DFT results

Measurements on ZrO2 (monoclinic (baddeleyite), P21/c) find a = 5.145, b = 5.208 Å (on the paper's own axes). Measurements on unstrained ZrO2 (baddeleyite, P21/c) find a density of 5.89 g/cm³ (specific gravity). We ran DFT-PBEsol on monoclinic ZrO2 [P21/c] (-1% uniaxial strain along [010]) and found that its lattice constant a is 5.155 Å, its cell parameter along the b axis is 5.163 Å, its lattice parameter c is 5.327 Å, its mass density is 5.859 g/cm^3, its average nearest-neighbor distance ⟨dNN⟩ is 2.077 Å and its distance from oxygen to the closest atom in its first coordination shell is 2.043 Å.